## LaLuNb2O8 (space group C2)
DFT (PBE) results
density ρ: 6.642 g/cc
average distance from each atom to its closest neighbor: 1.966 Å
cell parameter a: 7.240 Å
b: 11.26 Å
c: 5.179 Å
conventional-cell β: 132.0 °

## CaSrO2 (space group P4/mmm)
PET-OMat-S (machine-learned potential) results
V/N: 18 Å^3/atom

## Cu2CdTiTe4 (space group I-42m), +0.5% uniaxial strain along [110]
DFT (PBE) results
cell parameter a: 6.225 Å
c: 12.26 Å
density ρ: 5.575 g/cc
average distance from each atom to its closest neighbor: 2.650 Å
minimum first-shell coordination distance d_min of Cd: 2.868 Å
longest Cd bond length in the first coordination shell: 2.869 Å

## GeSi5N8 (space group I-4), +3% biaxial strain in the (001) plane
MACE-MPA-0 (machine-learned potential) results
V/N: 10 Å^3/atom

## NaLiMn2O4 (space group P2), -3% uniaxial strain along [001]
PBE+U results
maximum local spin moment: 3.726 μ_B

## Ag2AuBi (space group F-43m)
r2SCAN meta-GGA results
formation energy: 0.1 eV atom⁻¹

## PbFe2HfO6 (space group R3)
DFT (PBE) results
magnetic moment: 0.0 μB per atom

## NbWTe4 (space group P-6m2)
PET-MAD-S 1.6 (machine-learned potential) results
remark: doubtful: it includes the strain energy of another functional's geometry
formation energy: -0.3 eV atom⁻¹

## CsRbSnCl6 (space group F-43m)
DFT (PBE) results
remark: doubtful
orientationally averaged effective hole mass (harmonic average): 2.037 m0

## Zn4GeSiO8 (space group I-4)
DFT-LDA results
calculated E_g^dir: 2.593 eV

## TaVS5 (space group I4mm), on the lattice of TaNbS5
DFT-LDA results
calculated bandgap energy: 0.0 eV

## HfZr2TiSi4 (space group Pmm2)
DFT-LDA results
longest Ti bond length in the first coordination shell: 3.346 Å

## L12 NbRu3
DFT (PBEsol) results
cell parameter a: 3.850 Å
density ρ: 11.53 g/cc
average distance from each atom to its closest neighbor: 2.722 Å

## Cr3GeN (space group R-3m)
DFT (PBE) results
V/N: 11 Å^3/atom
observed: Cr3GeN (P-421m): volume 11.59 Å³/atom (diffraction)

## FeB2N3 (space group R32), -2.4% biaxial strain in the (0001) plane, other dimensions held
rev-vdW-DF2 results
average distance from each atom to its closest neighbor: 1.490 Å
minimum first-shell coordination distance d_min of Fe: 1.747 Å
longest Fe bond length in the first coordination shell: 1.747 Å

## WMo3Te8 (space group Pmm2)
r2SCAN+rVV10 results
cell parameter a: 3.546 Å
b: 14.21 Å
c: 6.143 Å
density ρ: 8.005 g/cc
average distance from each atom to its closest neighbor: 2.724 Å

## KLaZr2O6 (space group P4/mmm)
vdW-DF results
remark: doubtful
orientationally averaged effective hole mass (harmonic average): 1.666 m0

## AlB4P5 (space group Cm)
PET-OMat-S (machine-learned potential) results
remark: without LO-TO splitting
top zone-centre optical mode: 741 cm⁻¹

## TiNbN2 (space group C2/m)
DFT (PBE) results
remark: doubtful: it includes the strain energy of another functional's geometry
formation energy: -1.4 eV atom⁻¹

## WMoB4 (space group P-6m2)
DFT (PBE) results
formation energy: -0.4 eV atom⁻¹

## Ru3Rh (space group Pm-3m)
DFT (PBEsol) results
formation energy: 0.1 eV atom⁻¹

## CoNiBr4, freestanding sheet, +1.5% biaxial strain in its plane
WC results
maximum local spin moment: 2.480 μ_B

## CoNiSi4 (space group P4/mmm), -1% uniaxial strain along [001]
GFN1-xTB (tight binding) results
min. optical phonon freq. at Γ (imag. as negative): -47.65 cm⁻¹

## KCr3O8 (space group C2/m)
DFT (PBEsol) results
remark: doubtful: the gap is so narrow that the bands may be inverted
orientationally averaged effective hole mass (harmonic average): 2.348 m0

## KMgSb (space group P63mc)
r2SCAN+rVV10 results
remark: doubtful: it includes the strain energy of another functional's geometry
formation energy: -0.5 eV atom⁻¹

## NiAgCu4Al2 (space group R3m), -1.6% uniaxial strain along [11-20]
DFT (PBEsol) results
V/N: 13 Å^3/atom

## Ru2Nb3N5 (space group R-3m), at 9 GPa
DFT-LDA results
average DOS within approximately ±0.2 eV of the Fermi level: 0.361 states/eV per atom

## Nb3Au (space group Pm-3n)
DFT (PBE) results
remark: doubtful: it includes the strain energy of another functional's geometry
formation energy: -0.1 eV atom⁻¹

## seifertite (SiO2)
HSEsol results
calculated E_g^dir: 7.678 eV
observed: SiO2 (P42/mnm): optical gap 8.75 eV (single crystal, 290 K, optical absorption threshold)

## Ge3S2Se4, sheet
r2SCAN+rVV10 results
remark: doubtful: so small a gap may close between the k-points
calculated bandgap energy: 0.1 eV

## LaPbAlNbO6 (space group F-43m), at 10 GPa
DFT (PBE) results
cell parameter a: 7.768 Å
density ρ: 7.964 g/cc
average distance from each atom to its closest neighbor: 2.065 Å
minimum first-shell coordination distance d_min of La: 2.747 Å
longest La bond length in the first coordination shell: 2.747 Å
change in cell volume: -4.933 %

## CdHgZn2S4 (space group P3m1), -2% biaxial strain in the (0001) plane
r2SCAN meta-GGA results
orientationally averaged effective hole mass (harmonic average): 0.373 m0